Simulation summary

With HSE06+D3, we obtain for triclinic C7H3ClN2O2 (P-1) (+1.5% biaxial strain in the (001) plane) a calculated bandgap of 3.87 eV.
With rev-vdW-DF2, we obtain for hexagonal MoNbSeTe3 (P-6m2) (-0.75% uniaxial strain along [1-100]) a calculated bandgap of 0.00 eV.
Calculations on tetragonal Pb4S3Se2Zn (I4/mmm) with HISS+SOC yield a calculated bandgap of 1.24 eV.
Calculations on Ti2PtSiGe (Pmc21) with DFT (r2SCAN) yield a calculated bandgap of 0.00 eV.
Calculations on rhombohedral ordered IrSbSe0.25S0.75 (R3) with HSE03 yield a calculated bandgap of 1.94 eV.
With HSE12s, we obtain for Y2Si2O7 (Fd-3m) (-0.5% uniaxial strain along [110]) a calculated bandgap of 7.05 eV.
With PBEsol+DMFT, we obtain for MnRu (Pm-3m) (on the lattice of MnFe) a calculated bandgap of 0.00 eV.
With TM, we obtain for monoclinic C2H12Ga2N2 (P21/c) (at 4 GPa) a calculated bandgap of 4.56 eV.
As measured, CdSe0.8Te0.2 (alloy, P63mc) has a band gap of 1.56 eV (film, optical absorption). With TPSS, we obtain for tetragonal ordered CdSe0.8Te0.2 (I4/mmm) a calculated bandgap of 0.00 eV.
When GeTe (amorphous) at ambient pressure is measured, the optical gap is 0.7 eV (298 K, Tauc gap). With PBEsol0, we obtain for rock-salt GeTe (at 4 GPa) (remark: doubtful) a calculated bandgap of 0.82 eV.
With DD-r2SCANH, we obtain for Ca2SiS4 (P21/m) (on the lattice of Sr2SiS4) a calculated bandgap of 4.51 eV.
With WC, we obtain for CrTi3C2N2 (P3m1) a calculated bandgap of 0.00 eV.
With PBE0, we obtain for monoclinic As2BiCa4Mg2Sb (Cm) a calculated bandgap of 2.26 eV.
Measurements on Cu3NbSe4 (P-43m) find an optical gap of 2.17 eV (from a Tauc plot for direct transitions, at an unstated temperature, by diffuse reflectance, on a powder). Calculations on tetragonal Cu3NbSe4 (I-42m) with hybrid DFT (HSE06) yield a calculated bandgap of 1.01 eV.
Calculations on orthorhombic Al2GaN4Y (Cmmm) (on the lattice of ScAl2GaN4) with DD-r2SCANH yield a calculated bandgap of 3.56 eV.
Calculations on TlCrO2Cl2 (Pmm2) (spins alternating (010) planes) with hybrid DFT (HSE06) yield a calculated bandgap of 2.88 eV.